{"compound": "Nb2WCN2", "space_group": "P-6m2", "system": "substitutional S on the N site, substitution level 1/8", "method": "PBEsol", "near-Fermi-level density of states (DOS, window half-width ≈ 0.4 eV) [states/eV per atom]": 0.270}
{"compound": "LaSnO", "space_group": "P4/nmm", "system": "(100) slab, slab thickness = 10.1 Å", "method": "HSE06", "remark": "doubtful", "near-Fermi-level density of states (DOS, window half-width ≈ 0.2 eV) [states/eV per atom]": 0.186}
{"compound": "LaRuGe", "space_group": "P4/nmm", "system": "(100) surface, 8.6 Å film", "method": "LDA", "near-Fermi-level density of states (DOS, window half-width ≈ 0.2 eV) [states/eV per atom]": 0.668}
{"compound": "Mg2AuAg", "space_group": "Fm-3m", "system": "(110) slab, slab thickness = 9.2 Å", "method": "HSE06", "near-Fermi-level density of states (DOS, window half-width ≈ 0.2 eV) [states/eV per atom]": 0.311}
{"compound": "CaPtSi", "space_group": "P2_13", "system": "(001) slab, slab thickness = 6.3 Å", "method": "HSE06", "computed VBM–CBM gap [eV]": 0.0}
{"compound": "Ti2Fe3Pt4", "space_group": "C2/m", "method": "EAM (force field)", "bulk modulus B_0 [GPa]": 211}
{"compound": "Ba3GeO", "space_group": "Pnma", "measured": "band gap 0.58 eV (orthorhombic inverse perovskite, ceramic, 300 K, diffuse reflectance)", "method": "HISS", "computed VBM–CBM gap [eV]": 0.7}
{"compound": "Zr2Zn3", "space_group": "Cmcm", "method": "r2SCAN", "near-Fermi-level density of states (DOS, window half-width ≈ 0.2 eV) [states/eV per atom]": 0.867}
{"compound": "red copper oxide", "space_group": "P4_32_12", "system": "(101) slab, slab thickness = 10.5 Å", "method": "vdW-DF2", "remark": "doubtful: it includes the strain energy of another functional's geometry", "γ_surf [J/m^2]": 0.4}
{"compound": "CdZn4SeTe4", "space_group": "R3m", "method": "TM", "reciprocal of the direction-averaged inverse hole effective mass [m_0]": 0.272}
{"compound": "Ta2AgF12", "space_group": "P-1", "method": "rev-vdW-DF2", "ΔE_f [eV atom⁻¹]": -2.9}
{"compound": "Ba5Ag", "space_group": "P4/mmm", "system": "(110) slab, slab thickness = 11.7 Å", "method": "r2SCAN", "nearest-neighbor distance averaged over all atoms [Å]": 3.869, "z_max − z_min of the slab's atomic positions [Å]": 9.701, "smallest interatomic separation [Å]": 3.344}
{"compound": "AgInBi", "space_group": "Immm", "system": "(001) slab, slab thickness = 17.6 Å", "method": "LDA", "E_vac − E_F [eV]": 4.6}
{"compound": "Ta2WCo9", "space_group": "P-3m1", "system": "(0001) slab, slab thickness = 6.2 Å", "method": "PBEsol+SOC", "γ_surf [J/m^2]": 3.0}
{"compound": "Ti3Ta2NbGeSi2", "space_group": "Amm2", "method": "PBEsol", "isotropic aggregate V_P [km s⁻¹]": 5.974, "transverse elastic wave velocity in the polycrystal [km s⁻¹]": 3.266, "Θ_D (elastic) [K]": 433.6}
{"compound": "VMo2", "space_group": "Cmcm", "system": "neutral Mo antisite on the vanadium site, 36-site supercell", "method": "r2SCAN", "mean radial shift ⟨Δr⟩ of the defect's first neighbours (negative if inward) [Å]": 0.013, "maximum atomic displacement in the host lattice [Å]": 0.018}
{"compound": "Ba2Zn4Ga3Si", "space_group": "P-4m2", "system": "neutral Ga-site vacancy (5-fold site), 30-site supercell", "method": "r2SCAN", "mean radial shift ⟨Δr⟩ of the defect's first neighbours (negative if inward) [Å]": 0.308, "maximum atomic displacement in the host lattice [Å]": 0.315}
{"compound": "FeIrPt6", "space_group": "I4/mmm", "system": "(100) slab, slab thickness = 9.6 Å", "method": "PBEsol", "near-Fermi-level density of states (DOS, window half-width ≈ 0.2 eV) [states/eV per atom]": 1.125, "spin polarization near E_F [%]": 11.47, "largest local magnetic moment (spin contribution) [μ_B]": 3.286}
{"compound": "Mn4PSbAs2", "space_group": "Cm", "method": "PBEsol", "avg. distance from As to its 6 NNs [Å]": 2.441, "avg. distance from Sb to its 6 NNs [Å]": 2.538}
{"compound": "RbKSr2I6", "space_group": "R3", "system": "neutral Sr-site vacancy (site 2 of 2), 30-site supercell", "method": "PBEsol", "mean radial shift ⟨Δr⟩ of the defect's first neighbours (negative if inward) [Å]": -0.087, "maximum atomic displacement in the host lattice [Å]": 1.299}
{"compound": "Y8C4Bi", "space_group": "C2/m", "method": "PET-OMat-S (machine-learned potential)", "atomic volume [A^3/atom]": 22}
{"compound": "NpAl2", "space_group": "Fd-3m", "system": "neutral Np vacancy, 24-atom cell", "method": "PBEsol", "mean radial shift ⟨Δr⟩ of the defect's first neighbours (negative if inward) [Å]": 0.008, "maximum atomic displacement in the host lattice [Å]": 0.015}
{"compound": "HfNiSi2", "space_group": "P4/nmm", "method": "PET-OMat-S (machine-learned potential)", "atomic volume [A^3/atom]": 15}
{"compound": "Pb7S2Se2Te3", "space_group": "C2/m", "system": "neutral Pb-site vacancy (site 1 of 4), 42-atom supercell, referenced to the pure elements", "method": "r²SCAN+SOC", "remark": "doubtful: it includes the strain energy of another functional's geometry", "defect formation energy [eV]": 2.0}